alpha-V2O5 (Pmmn): calculated and measured properties

### Direct gap
| source | value | notes |
|---|---|---|
| PBEsol | 2.04 eV | calculated |
| PBE0 | 4.41 eV | calculated |
| optB86b-vdW | 2.03 eV | calculated |
| SCAN | 2.42 eV | calculated |
| GW (G0W0 from r2SCAN) | 3.69 eV | calculated |
| LDA | 2.00 eV | calculated |
| HSE06 | 3.63 eV | calculated |
| HLE17 | 2.17 eV | calculated |
| HSE06 with spin-orbit coupling, on the r2SCAN+rVV10 structure | 3.63 eV | calculated |
| PBE | 2.07 eV | calculated |
| MS-PBEl | 2.31 eV | calculated |
| r2SCAN | 2.46 eV | calculated |
| PBE+U | 2.62 eV | calculated |
| rVV10 | 2.00 eV | calculated |
| expt. | 2.3 eV | smallest direct gap, powder, diffuse reflectance |